DFT results

MgZn2Se3 (space group Imm2) by AM05 → hole mass (harmonic mean over directions) 0.314 m_e
ZrCoBi (space group F-43m), under uniaxial strain of +1% in the [110] direction by r2SCAN → lowest optical phonon at the zone centre (negative if imaginary) 173.7 cm⁻¹, mean lattice thermal conductivity at 300 K 16.97 W/(m K), mean lattice thermal conductivity at 300 K with a single isotope of each element 17.33 W/(m K); vs experiment: unstrained ZrCoBi (F-43m): thermal conductivity 9 W/(m K) (polycrystal, 295 K, less the electrons' part)
In3P2As (space group C222) by GFN1-xTB (tight binding) → lowest optical phonon at the zone centre (negative if imaginary) 39.06 cm⁻¹
CaAg2GaGe (space group I4mm) by MACE-MPA-0 (machine-learned potential) → energy of formation -0.32 eV/atom
AgInSeS (space group I2_12_12_1) by LDA → calculated band gap 0.00 eV
full-Heusler Fe2GaV, -2.25% (001) biaxial strain, out-of-plane dimension fixed by WC → calculated band gap 0.00 eV
HfTa5N6 (space group P-6m2) by optB86b-vdW → energy of formation -1.38 eV/atom
Zn2CdAl3Bi3Te3 (space group Cm) by r2SCAN → mean electron mass 0.04 m_e
TlNaCdSnS4 (space group I-4) by HSE06 → lowest optical phonon at the zone centre (negative if imaginary) 36.15 cm⁻¹
Zr4S2Te5Se (space group P1) by LDA → density of states within about 0.4 eV of the Fermi level 0.242 states/eV per atom
CaPbHf2O6 (space group Imm2), biaxially strained by +2% in the (100) plane by r2SCAN → energy relative to the unstrained cell 10.88 meV/atom, mean in-plane stress, positive in tension 6.301 GPa
Hg3Zn5S7Se (space group P3m1) by DD-r2SCANH → calculated band gap 1.58 eV
CaCdVO4 (space group Cm) by HSE06 → volume 13.6 Å³/atom
NiCuAl (space group Cmcm), biaxially strained by -1.2% in the (010) plane by PBEsol → calculated band gap 0.00 eV
Ir2RhAl3 (space group Cmmm), biaxially strained by -2% in the (001) plane by PBEsol (remark: doubtful: the average over energy may be far from the value at the Fermi level itself, and can even change the other way) → density of states within about 0.2 eV of the Fermi level 0.289 states/eV per atom
HfTi2Ag3 (space group P4/mmm) by PET-OMat-S (machine-learned potential) → volume 18.1 Å³/atom
AlSnS2 (space group R-3m) by SCAN (remark: doubtful: it includes the strain energy of another functional's geometry) → energy of formation -0.86 eV/atom
Y3Pt2Zn (space group P4/mmm) by PBEsol+SOC → density of states within about 0.2 eV of the Fermi level 0.580 states/eV per atom
KHClI (space group Pm), under 8 GPa by HSE06 → calculated band gap 4.34 eV
LiHfRhGe (space group F-43m) by PBEsol → volume 14.6 Å³/atom
TiCl2 (space group R3m) by HSE06+D3 → lowest optical phonon at the zone centre (negative if imaginary) 205.7 cm⁻¹
NaLi2AgI4 (space group I-42m) by r2SCAN → mean electron mass 0.34 m_e
SmIr2Si2 (space group I4/mmm) by PBEsol+SOC → density of states within about 0.2 eV of the Fermi level 1.798 states/eV per atom, largest spin moment on one atom 5.284 μB, largest orbital moment on one atom, in size 1.759 μB
AgAlTe2 (space group I-42d), biaxially strained by +1.6% in the (110) plane by r2SCAN → volume 31.3 Å³/atom; vs experiment: unstrained AgAlTe2 (I-42d): volume 29.31 Å³/atom (diffraction)
Ni4Au (space group R-3m), under 8 GPa by r2SCAN → net moment 0.58 μB/atom
Hf2NiAg (space group Fm-3m) by SCAN (remark: doubtful: it includes the strain energy of another functional's geometry) → energy of formation -0.11 eV/atom
In2Ga2NP2As (space group Pmm2) by PBEsol → density of states within about 0.4 eV of the Fermi level 0.046 states/eV per atom, highest zone-centre vibration of the computed cell 496.5 cm⁻¹, energy of mixing from In4NP2As and Ga4NP2As in the Pmm2 structure 43.08 meV/atom
CuIn2AsSe2 (space group I-4m2), +3% biaxial strain in the (001) plane by r2SCAN → energy relative to the unstrained cell 9.368 meV/atom, mean in-plane stress, positive in tension 1.892 GPa
NiAs-type IrSn by LDA → density of states within about 0.2 eV of the Fermi level 0.384 states/eV per atom, mean Fermi velocity 7.933 10⁵ m/s
Bi3O4I (space group P4/mmm) by SevenNet-0 (machine-learned potential) → energy of formation -1.21 eV/atom
BaPt2In2 (space group I4/mmm), at 3 GPa by HISS → lowest optical phonon at the zone centre (negative if imaginary) 79.70 cm⁻¹
MnHgCl2 (space group C2/m), biaxially strained by +0.8% in the (010) plane by r2SCAN → net moment 0.00 μB/atom